Simulation summary

When CsTlF3 [Fm-3m] (+1.6% biaxial strain in the (110) plane) is calculated with GGA-PBE, the volume per atom is 23.4 Å3/atom.
When TiCoNiSi3 [R3m] (+2% biaxial strain in the (0001) plane) is calculated with PET-OMat-S (machine-learned potential), the volume per atom is 14.1 Å3/atom.
When SrAs2O6 [P-31m] is calculated with MACE-MPA-0 (machine-learned potential), the volume per atom is 13.0 Å3/atom.
When GaYP2 [P3m1] is calculated with GGA-PBE, the volume per atom is 26.1 Å3/atom.
When Sr3CuCrO6 [C2/c] is calculated with PBE+U, the volume per atom is 14.1 Å3/atom.
When BC8 tin is calculated with MACE-MPA-0 (machine-learned potential), the volume per atom is 32.7 Å3/atom. Experimentally, Sn (I41/amd) has a volume of 27.06 Å³/atom (298 K, diffraction).
We ran GGA-PBEsol on Nb2TiVS8 [Cm] (+3% biaxial strain in the (001) plane) and found that its volume per atom is 21.6 Å3/atom.
When MnFe2Pd3Ni6 [Pmm2] is calculated with PET-OMat-S (machine-learned potential), the volume per atom is 12.4 Å3/atom.
We ran PBE+D3(BJ) on Br2Cl3F3 [Cm] (+1.5% biaxial strain in the (001) plane) and found that its volume per atom is 23.8 Å3/atom.
When AgCuSn [I4mm] (at 16 GPa) is calculated with PET-OMat-S (machine-learned potential), the volume per atom is 15.8 Å3/atom.
When rutile germanium oxide [P4_2/mnm] is calculated with PBE+D3(BJ)-ATM, the volume per atom is 9.6 Å3/atom. Experiment gives it a volume of 9.23 Å³/atom (diffraction).
When Mo3VSe8 [Pmm2] is calculated with GFN1-xTB (tight binding) (remark: doubtful: it relaxed to a cell whose proportions differ from the given one's by over 8%), the volume per atom is 19.0 Å3/atom.
When HgZn2SeTe2 [P3m1] (-1.2% biaxial strain in the (0001) plane) is calculated with Stillinger-Weber (force field), the volume per atom is 27.5 Å3/atom.
We ran SevenNet-l3i5 (machine-learned potential) on Ni2GaBi [Pmn2_1] and found that its volume per atom is 16.1 Å3/atom.
We ran MACE-MPA-0 (machine-learned potential) on Co2IrPd2Si5 [P4mm] (at 6 GPa) (remark: doubtful: it relaxed to a cell whose proportions differ from the given one's by over 8%) and found that its volume per atom is 12.2 Å3/atom.
We ran PBE+D3(BJ) on TaMo3S8 [Pmm2] (-1.6% uniaxial strain along [001]) and found that its volume per atom is 17.4 Å3/atom.
When yellow thallous iodide is calculated with rev-vdW-DF2, the volume per atom is 39.0 Å3/atom. In the lab, it shows a volume of 38.86 Å³/atom (diffraction).
We ran PET-OMAD-S+D3(BJ) (machine-learned potential) on InGaZnO4 (IGZO) [R3m] (+1.5% biaxial strain in the (0001) plane) and found that its volume per atom is 11.7 Å3/atom.
We ran GGA-PBEsol on Zn4SnSiO8 [I-4] (-1.5% biaxial strain in the (110) plane) and found that its volume per atom is 12.1 Å3/atom.
We ran PET-OMat-S (machine-learned potential) on NiPdSi2 [P2_1] (at 4 GPa) and found that its volume per atom is 12.7 Å3/atom.
We ran PET-OMAD-S (machine-learned potential) on ZrMoP2 [Imm2] (+1% uniaxial strain along [001]) and found that its volume per atom is 16.0 Å3/atom.
When MnFe2 [Fmmm] is calculated with GGA-PBE, the volume per atom is 11.2 Å3/atom.
When Mg2Co3Pt3C2 [P-4m2] is calculated with MACE-MPA-0 (machine-learned potential), the volume per atom is 12.5 Å3/atom.
We ran PET-MAD-S 1.6 (machine-learned potential) on ZrPtSi [Pnma] and found that its volume per atom is 16.4 Å3/atom. Measurements on ZrPtSi (Pnma) find a volume of 16.17 Å³/atom (295 K, diffraction).
When Cr2In [I4/mmm] is calculated with GGA-PBEsol, the volume per atom is 14.1 Å3/atom.
We ran GGA-PBEsol on ZrSiC2 [R3m] (at 5 GPa) and found that its volume per atom is 12.8 Å3/atom.
When PtVSi [F-43m] is calculated with GGA-PBEsol, the volume per atom is 15.3 Å3/atom.
When PbZrO3 (lead zirconium oxide) [I4/m] is calculated with PET-OMAD-S (machine-learned potential), the volume per atom is 17.1 Å3/atom. In the lab, PbZrO3 (Pbam) shows a volume of 14.25 Å³/atom (300 K, diffraction).
When SnGe [I-4m2] (at 4 GPa) is calculated with GGA-PBE, the volume per atom is 22.5 Å3/atom.
When SrPbTi2O6 [I4mm] (-1.5% uniaxial strain along [001]) is calculated with MACE-MPA-0 (machine-learned potential), the volume per atom is 12.6 Å3/atom.
When In2Al3P3As2 [R3m] (+2.4% biaxial strain in the (0001) plane) is calculated with GFN1-xTB (tight binding), the volume per atom is 24.0 Å3/atom.
When NiAl [R-3m] is calculated with CHGNet 0.3.0 (machine-learned potential), the volume per atom is 13.0 Å3/atom. When NiAl (Pm-3m) is measured, the volume is 11.96 Å³/atom (diffraction).